{"formula": "PbSn4SeTe4", "sg": "Fmm2", "case": "Bi on the Te site (site 2 of 4), 1 in 12", "xc": "PBE", "length of lattice vector c [Å]": 32.26, "avg. dopant–NN distance (6 neighbors) [Å]": 3.195, "relative variation of the volume per atom [%]": -0.567}
{"formula": "Mg6SeS5", "sg": "P31m", "xc": "PBEsol", "average volume per atom [Å³ per atom]": 23.1}
{"formula": "rock-salt TlBr", "xc": "PET-MAD-S 1.6 (machine-learned potential)", "formation energy per atom [eV/atom]": -1.08, "experimental value": "TlBr (Pm-3m): formation enthalpy -173.2 kJ/mol (298.15 K)"}
{"formula": "BiPd", "sg": "P6_3/mmc", "xc": "PET-MAD-S 1.6 (machine-learned potential)", "average volume per atom [Å³ per atom]": 22.6, "experimental value": "volume 22.04 Å³/atom (diffraction)"}
{"formula": "ordered Ba0.5Sr0.5TiTe3", "sg": "P-6m2", "xc": "PBE", "remark": "doubtful: the cell and its end members may not have kept one structure", "alloy formation enthalpy from the P63/mmc parent compounds BaTiTe3 and SrTiTe3 [meV atom⁻¹]": 1.235}
{"formula": "In2Ga3PAs4", "sg": "Cm", "case": "neutral As-on-In antisite (next to 1 As and 3 P), 30-atom cell", "xc": "PBE", "highest spin magnetic moment among all atomic sites [μB]": 0.005}
{"formula": "GaSc2Al3N6", "sg": "Amm2", "case": "Si on the N site (site 4 of 6), 1 in 12", "xc": "PBEsol", "remark": "doubtful", "substitutional energy [eV]": 7.33}
{"formula": "NaH6TeO6F", "sg": "R3", "case": "neutral H vacancy (site 1 of 2), 30-atom cell", "xc": "PBE", "total spin magnetic moment of the cell [μB]": 1}
{"formula": "GeHfO4", "sg": "P63mc", "case": "As substituting for O (site 1 of 2), 1 in 24", "xc": "HSE06", "remark": "doubtful", "calculated width of the largest electronic gap close to EF [eV]": 2.452}
{"formula": "GaAlN2", "sg": "P3m1", "case": "(11-20) surface, 9.5 Å film", "xc": "RPBE", "remark": "doubtful: it includes the strain energy of another functional's geometry", "surface energy per unit area [J m⁻²]": 1.80}
{"formula": "(11-20)-oriented ordered Mg0.5Cd0.25Zn0.25O surface", "sg": "P3m1", "case": "6.6 Å film", "xc": "PBE+D3", "ionization potential [eV]": 5.77}
{"formula": "Ti3Nb3Al2C4", "sg": "P-3m1", "xc": "r2SCAN", "remark": "doubtful: it includes the strain energy of another functional's geometry", "formation energy per atom [eV/atom]": -0.83}
{"formula": "Sb2S3", "sg": "C2/m", "case": "two-dimensional structure, 1 layer", "xc": "r²SCAN+D3(BJ)", "remark": "doubtful: it includes the strain energy of another functional's geometry", "formation energy per atom [eV/atom]": -0.29}
{"formula": "KTl2Li3I3Br3", "sg": "Cm", "xc": "PBEsol", "bulk modulus K [GPa]": 20}
{"formula": "beta-Y2Si2O7", "case": "neutral O self-interstitial, 33-atom cell", "xc": "HSE06+D3(BJ)-ATM", "calculated width of the largest electronic gap close to EF [eV]": 6.493, "calculated HOMO-LUMO gap [eV]": 6.493}
{"formula": "ordered Hg0.25Mg0.5Zn0.25S0.5Se0.5", "sg": "Amm2", "xc": "PBEsol", "average distance from Mg to its 4 nearest neighbors [Å]": 2.503}
{"formula": "(11-20)-oriented layered hexagonal AlN surface", "case": "6.6 Å film", "xc": "PBEsol", "ionization potential [eV]": 4.97, "experimental value": "AlN (P63mc): ionisation energy 9.5 eV (air-exposed epitaxial film, unchanged after sputter and anneal, synchrotron ARUPS)"}
{"formula": "TiTaSi2", "sg": "P-6m2", "case": "neutral Si vacancy, 36-atom cell, from the pure elements", "xc": "PBEsol", "remark": "doubtful", "defect formation enthalpy ΔHf [eV]": 2.35}
{"formula": "InGa2P2As", "sg": "Imm2", "xc": "PET-OMat-S (machine-learned potential)", "bulk modulus K [GPa]": 64}
{"formula": "Cs2HfCl6", "sg": "Fm-3m", "xc": "PBEsol", "average volume per atom [Å³ per atom]": 30.4}
{"formula": "(100)-oriented ordered Hf0.5Zr0.5O2 surface", "sg": "I-4m2", "case": "4.0 Å film", "xc": "vdW-DF-C09", "ionization potential [eV]": 7.21}
{"formula": "SnGe4STe4", "sg": "Cm", "xc": "PET-OMat-S (machine-learned potential)", "lowest optical-branch frequency at the BZ center (negative for an imaginary mode) [cm^-1]": 36.34}
{"formula": "Zr3Ti4NbN8", "sg": "Pm", "xc": "PBE", "N(E) within ~0.4 eV of EF [states/eV per atom]": 0.400}
{"formula": "SnBiSbTe4", "sg": "R3m", "case": "two-dimensional structure, 2 layers", "xc": "HSE03", "calculated lowest direct band-gap energy E_dir [eV]": 0.608}